First-principles data

P-site As (As_P) in KPO2H2 (C2/c, monoclinic) (substitution level 1/4) was studied in LDA, where its calculated widest DOS gap near the Fermi level EF equals 4.666 eV and its calculated occupied-unoccupied gap equals 4.666 eV. Cd3Zn4O7 (Cm, monoclinic) was studied in PBEsol0, where its calculated widest DOS gap near the Fermi level EF equals 2.162 eV and its calculated occupied-unoccupied gap equals 2.162 eV. Ag2CdSiS4 (Pmn21) was studied in r2SCAN+rVV10, where its calculated widest DOS gap near the Fermi level EF equals 1.466 eV and its calculated occupied-unoccupied gap equals 1.466 eV. In experiments on Ag2CdSiS4 (Pmn21), the band gap is 2.56 eV (powder, diffuse reflectance). A neutral H interstitial in CdZn5S6 (R3) (24-atom cell) was studied in BLYP, where its calculated widest DOS gap near the Fermi level EF equals 1.260 eV and its calculated occupied-unoccupied gap equals 0.148 eV.